Computed values

compound, symmetry, system, theory, remark, result, measured
ZrSnTe, P4/nmm, -, DFT (LDA), -, elastic stiffness constant C44 64.12 GPa, -
Li₂CoGeO₄, P2/m, uniaxial [010] strain of +1%, DFT-PBEsol, -, V/N 9 Å3/atom, -
BaHg₂Si₂Se₇, Pc, -, HSE06@PBE, -, calculated band gap 1.9 eV, -
Cd3ZnS4, P-43m, on the lattice of Cd3ZnSe4, DFT-PBEsol, -, average nearest-neighbor distance ⟨dNN⟩ 2.522 angstrom; average nearest-neighbor distance at the 4-coordinate S site 2.588 angstrom, -
RbCuAlN2, P-4m2, "+1% biaxial strain in the (001) plane, other dimensions held", DFT-PBE, -, net spin moment 0.1 μB per atom, -
delafossite AgTaN₂, R3̄m, (0001) in-plane biaxial strain of -1%, mBJ, -, hole effective mass mh* harmonically averaged over directions 0.411 mₑ, -
AgAlAs₂P₂, C2, -, DFT-PBE, -, hole effective mass mh* harmonically averaged over directions 0.557 mₑ, -
ordered Hf₀.₄Zr₀.₆S₂, -, "atomically thin sheet, both in-plane lattice constants changed by -2.4%", HSE06@PBE, -, calculated minimum direct band gap 1.926 eV, -
CdCl2-type NiI2, R-3m, -, DFT (LDA), not the ground state, highest spin moment of any atom 1.135 μ_B, "ordered moment 1.6 μB (for Ni, at 4.2 K)"
ordered Ta₀.₅Nb₀.₅O₂, Pmmm, -, TPSS, -, electronic density of states near the Fermi level (within about 0.4 eV) 0.414 states/eV per atom, -
FeMn₃Zn₄, P4/mmm, "(001) biaxial strain, ε∥ = +3%, ε⊥ = 0", DFT-PBE, -, electronic density of states near the Fermi level (within about 0.2 eV) 0.663 states/eV per atom; degree of spin polarisation around EF -45.01 %; highest spin moment of any atom 3.019 μ_B, -
BaSrHf₂O₆, P4/mmm, -, HSE06@PBE, -, calculated minimum direct band gap 5.543 eV, -
SnSSe, P6₃mc, in the MoSSe lattice, PBE+D3(BJ), -, average nearest-neighbor distance ⟨dNN⟩ 2.637 angstrom; average nearest-neighbor distance at the 6-coordinate Sn site 2.684 angstrom, -
LiVS₂, C2/m, -, DFT (LDA), doubtful: it includes the strain energy of another functional's geometry, formation enthalpy -1.4 eV atom⁻¹, -
AlOCl, Pmmn, -, MACE-MPA-0+D3(BJ) (machine-learned potential), without LO-TO splitting, maximum zone-center phonon frequency (no LO-TO splitting) 775 cm⁻¹, -
wurtzite GaN, -, (112̄0) in-plane biaxial strain of -1.2%, Stillinger-Weber (force field), -, V/N 11 Å3/atom, unstrained GaN (P63mc): volume 11.52 Å³/atom (diffraction)
InAlO₃, Cm, -, DFT-PBE, without LO-TO splitting, maximum zone-center phonon frequency (no LO-TO splitting) 746 cm⁻¹, -
FeGa2Se4, I-42m, -, DFT-PBE, -, formation enthalpy -0.4 eV atom⁻¹, -
Ni₃PdGe₄, Pm, -, LAK, doubtful: it includes the strain energy of another functional's geometry, formation enthalpy -0.1 eV atom⁻¹, -
Sr₂GaBiO₆, Fm3̄m, -, PET-OMat-S (machine-learned potential), -, V/N 14 Å3/atom, -
K₂ReF₄Cl₂, P4/mmm, at 4.5 gigapascals, vdW-DF-cx, -, degree of spin polarisation around EF -13.07 %; highest spin moment of any atom 2.167 μ_B, -
TlPbI₃, Cmcm, -, DFT (LDA), -, V/N 38 Å3/atom, volume 40.81 Å³/atom (diffraction)
CaCu5-type LaCo5, P6/mmm, at 12 GPa, DFT-PBEsol, -, V/N 13 Å3/atom, LaCo5 (P6/mmm) at ambient pressure: volume 14.96 Å³/atom (diffraction)
W₃MoS₄Se₄, Pmm2, (010) in-plane biaxial strain of +2%, HSE06@PBE, -, calculated minimum direct band gap 1.265 eV, -
BaLiTeF, P4/nmm, -, SevenNet-l3i5 (machine-learned potential), -, formation enthalpy -2.3 eV atom⁻¹, -
Cu2InGaO4, P-3m1, +1% uniaxial strain along [0001], DFT-PBE, doubtful, hole effective mass mh* harmonically averaged over directions 2.371 mₑ, -
BAlAsSb, R3m, -, PBE+SOC, -, hole effective mass mh* harmonically averaged over directions 0.216 mₑ, -
H12CuSnN2O6, P-1, +3% biaxial strain in the (100) plane, rev-vdW-DF2, doubtful, effective mass of electrons 3.42 mₑ, -
HgZnS2, P3m1, on the lattice of HgZnSe2, Stillinger-Weber (force field), without LO-TO splitting, maximum zone-center phonon frequency (no LO-TO splitting) 386 cm⁻¹, -
WSSe, Cm, uniaxial [010] strain of -1.5%, vdW-DF-cx, -, effective mass of electrons 0.50 mₑ, -
Ti₂PN, P4/mmm, at 9 gigapascals, DFT-PBE, -, electronic density of states near the Fermi level (within about 0.2 eV) 0.542 states/eV per atom; mean Fermi velocity ⟨vF⟩ 5.385 10⁵ m/s, -
Ba₃Ti₂SnO₉, Cmmm, (001) in-plane biaxial strain of -3%, rigid-ion Morse (force field), -, V/N 13 Å3/atom, -